Simulation summary

wurtzite ZnS [P63mc, no. 186], (0001) biaxial strain, ε = +3% | DFT (LDA) | calculated electronic band gap 1.99 eV; vs experimental value: unstrained ZnS (2H, P63mc): band gap 3.91 eV (2 K, gap at Gamma)
zinc-blende ZnSe, -1.6% [001] uniaxial strain | PET-OMat-S (machine-learned potential) | direction-averaged lattice contribution to the thermal conductivity at 300 K 15.81 W/(m K) | basal-plane (⊥ c) lattice thermal conductivity at T = 300 K 15.78 W/(m K) | lattice thermal conductivity in the c direction at 300 K 15.86 W/(m K) | isotropic average of the lattice thermal conductivity tensor at 300 K in the absence of isotopic disorder 16.63 W/(m K); vs experimental value: unstrained ZnSe (F-43m): thermal conductivity 0.19 W/(cm K), or 19 W/(m K) (298 K), thermal conductivity 18 W/(m K) (300 K, CVD material); unstrained ZnSe (sphalerite, F-43m): thermal conductivity 19 W/(m K)
C15 NaAu2 | revPBE+D3(BJ) | atomic volume 19.6 Å3/atom; vs experimental value: volume 20.16 Å³/atom (diffraction)
SnHfO4 [Cmmm, no. 65] | MACE-MPA-0 (machine-learned potential) | formation energy per atom -2.75 eV atom⁻¹
rock-salt TiC, (110) biaxial strain, ε = -0.8% | DFT-r2SCAN | average DOS within approximately ±0.2 eV of the Fermi level 0.130 states/eV per atom | polarization-averaged intraband plasma energy 3.822 eV | product of resistivity and electron mean free path, averaged over directions 23.30 10⁻¹⁶ Ω m² | E_strain 2.310 meV/atom | mean in-plane stress (negative in compression) -4.693 GPa
D03 Cu3Al, external pressure of 5 GPa | DFT-PBEsol | atomic volume 11.6 Å3/atom
α-AlH3, external pressure of 4.5 GPa | DFT-PBEsol (remark: without LO-TO splitting) | highest phonon wavenumber at q = 0 (without LO–TO splitting) 1963 1/cm
B1 CaS, external pressure of 2 GPa | PET-OMAD-S (machine-learned potential) | atomic volume 21.6 Å3/atom; vs experimental value: CaS (Fm-3m) at ambient pressure: volume 23.03 Å³/atom (diffraction)